First-principles data

fcc copper (110)/monoclinic lanthanum tantalate (001) by r²SCAN+rVV10 with HSE06 band edges (remark: this method failed a lab check: a barrier's change between two metals on one substrate) → Schottky barrier to the conduction band 1.09 eV, Schottky barrier to the valence band 3.91 eV
tetragonal barium titanate (110) with a tetragonal copper indium sulfide (101) overlayer, coincidence cell 2 by r²SCAN+rVV10 with HSE06 band edges → valence-band edge of the film above that of the substrate 2.29 eV, conduction-band edge of the film above that of the substrate 0.196 eV
cubic zinc selenide (110) on cubic potassium selenide (110), coincidence cell 2 by r²SCAN+rVV10 → W_sep 0.476 J m⁻², smallest cross-interface atomic separation 2.36 Å, potential step due to the interface dipole 2.32 eV
α-Al (100)/olivine-type beryllium aluminate (100) by r²SCAN+rVV10 with HSE06 band edges (remark: this method failed a lab check: a barrier's change between two metals on one substrate) → Schottky barrier to the conduction band 3.09 eV, Schottky barrier to the valence band 5.31 eV
β-Ga2O3/β-Al0.75In0.25GaO3 heterojunction (substrate: β-Ga2O3(001)) by a dielectric-dependent hybrid + spin-orbit coupling (remark: this method failed a lab check: barrier for holes) → valence-band edge of the first layer above that of the second layer 0.0126 eV
I-42d MgGeAs2(100) on Pmc21 AlInN2(100) [wurtzite (11-20)] by r²SCAN+rVV10 with HSE06 band edges → valence-band edge of the film above that of the substrate 1.95 eV, conduction-band edge of the film above that of the substrate 0.951 eV
tetragonal Ca4As2O (001) with a tetragonal bismuth oxyiodide (001) overlayer by r²SCAN+rVV10 with HSE06 band edges → valence-band edge of the film above that of the substrate -2.04 eV, conduction-band edge of the film above that of the substrate -1.89 eV
cubic GaAs by r²SCAN+rVV10 → shear modulus G 48 GPa, elastic modulus 118 GPa [measured: shear modulus = 46.6 GPa, Young's modulus = 119 GPa (single crystal)]
orthorhombic ZrPtGe (001) on rhombohedral potassium lutetium sulfide (0001) by r²SCAN+rVV10 (remark: this method failed a lab check: work of separation) → W_sep 0.527 J m⁻²
cubic sodium chloride (110) on orthorhombic Sr3As4 (010), coincidence cell 2 by r²SCAN+rVV10 → W_sep 0.558 J m⁻², smallest cross-interface atomic separation 2.83 Å, potential step due to the interface dipole -0.128 eV
Sr3(AsO4)2 in R-3m, #166 by r²SCAN+rVV10 → volume per atom 13.7 Å³/atom
trigonal silica (01-11) with a wolframite-type zinc tungstate (010) overlayer by r²SCAN+rVV10 with HSE06 band edges → valence-band edge of the film above that of the substrate 0.357 eV, conduction-band edge of the film above that of the substrate -3.16 eV
face-centered cubic rhodium (100) on cubic carbon (100), coincidence cell 2 by r²SCAN+rVV10 → smallest cross-interface atomic separation 2.00 Å, potential step due to the interface dipole -0.157 eV
A-type sesquioxide-type lanthanum oxide (0001)–potassium (110) interface by r²SCAN+rVV10 → interfacial spacing d 2.79 Å
ScTiAs in P4/nmm, #129 by r2SCAN (remark: the magnetic order is undecided) → maximum on-site magnetic moment 0.41 Bohr magnetons, μ_0M 0.00 T, modulus of the electron spin polarization P(E_F) 0.00 %, ferromagnetic stabilization energy relative to the lowest competing magnetic order -2 meV per magnetic atom
face-centered cubic silver (100) on rhombohedral RbLaSe2 (10-14), coincidence cell 2 by r²SCAN+rVV10 (remark: this method failed a lab check: work of separation) → W_sep 0.729 J m⁻²
trigonal MgO2H2 (0001) on cubic rubidium telluride (111) by r²SCAN+rVV10 → W_sep 0.480 J m⁻², smallest cross-interface atomic separation 2.62 Å, potential step due to the interface dipole -0.300 eV
ZrTaC2 in R-3m, #166 by r²SCAN+rVV10 → work of adhesion to Ni(111) (r2SCAN+rVV10) 3.21 J m⁻², Ni(111) interface energy σ_int from r2SCAN+rVV10 1.24 J m⁻², wetting ratio W_ad/2γ with Ni(111) (r²SCAN+rVV10) 0.65
4H-CdBr2 (0001) [4H polytype] on tetragonal thallium indium diselenide (110), coincidence cell 2 by r²SCAN+rVV10 → W_sep 0.183 J m⁻², smallest cross-interface atomic separation 3.65 Å, potential step due to the interface dipole -0.0685 eV
hexagonal molybdenum monocarbide (10-10) on tetragonal zinc gallium telluride (100) by r²SCAN+rVV10 → smallest cross-interface atomic separation 2.00 Å, potential step due to the interface dipole -0.00185 eV
tetragonal barium ditelluride (112) on tetragonal platinum(II) sulfide (101) by r²SCAN+rVV10 → W_sep 1.46 J m⁻², smallest cross-interface atomic separation 2.60 Å, potential step due to the interface dipole -1.70 eV
potassium tantalate/PbHf0.75Ge0.25O3 heterojunction (substrate: PbHf0.75Ge0.25O3(001)) by a dielectric-dependent hybrid + spin-orbit coupling → valence-band edge of the first layer above that of the second layer -0.801 eV, theoretical band gap E_g of the first layer 3.66 eV, theoretical band gap E_g of the second layer 3.19 eV
hexagonal molybdenum mononitride (11-20) on hexagonal magnesium (0001) by r²SCAN+rVV10 → W_sep 2.31 J m⁻², smallest cross-interface atomic separation 2.11 Å, contact potential difference Φ(film) − Φ(substrate) 0.195 eV
ilmenite-type LiNbO3 by r2SCAN → ρ_calc 4.41 g cm⁻³, decomposition energy ΔE_d (compound minus competing phases) 31 meV/atom, cohesive energy (E_coh) 6.07 eV atom⁻¹ [measured: LiNbO3 (ilmenite, R3c): density = 4.628 g/cm³ (single crystal)]
tetragonal Ba4Sb2O (001) on monoclinic AlGa3N4 (010) [wurtzite (11-20)] by r²SCAN+rVV10 → W_sep 0.929 J m⁻², smallest cross-interface atomic separation 2.74 Å, potential step due to the interface dipole -0.571 eV
Ba3(AsO4)2 in R-3m, #166 by r2SCAN → misfit strain for the best symmetry-preserving match to 4H-SiC(0001) 6.4 %, smallest commensurate supercell area on 4H-SiC(0001) with strain ≤ 2% 205 Å², misfit strain for the best simple symmetry-preserving match to 4H-SiC(0001) 6.4 %, lattice mismatch strain on 4H-SiC(0001) (best simple match) 6.4 %
cubic VFeSb (100) on cubic lead sulfide (100) by r²SCAN+rVV10 → W_sep 1.85 J m⁻², smallest cross-interface atomic separation 2.32 Å, potential step due to the interface dipole 0.366 eV
P-3m1 BaMg2Bi2(0001) on P-6m2 GaSe(0001) by r²SCAN+rVV10 → W_sep 0.265 J m⁻², smallest cross-interface atomic separation 3.14 Å, potential step due to the interface dipole 0.222 eV
I4/mmm Mn2Au(110) on Ibam SiS2(010) by r²SCAN+rVV10 (remark: this method failed a lab check: work of separation) → W_sep 0.611 J m⁻²
vacancy-ordered double perovskite cesium zirconium chloride (110) on hexagonal sodium peroxide (10-10) by r²SCAN+rVV10 → W_sep 0.837 J m⁻², smallest cross-interface atomic separation 2.04 Å, potential step due to the interface dipole 2.12 eV
Cu(001) on YOF(0001) (rhombohedral oxyfluoride structure) by r²SCAN+rVV10 with HSE06 band edges → Schottky barrier to the conduction band 3.07 eV
calcium/boron arsenide (110) stack by r²SCAN with HSE06 band edges (remark: this method failed a lab check: a barrier's change between two contacts on one III–V crystal; this method failed a lab check: a barrier's change between two nitrides or other such compounds on Si or Ge) → Schottky barrier to the conduction band 1.28 eV, Schottky barrier to the valence band 0.484 eV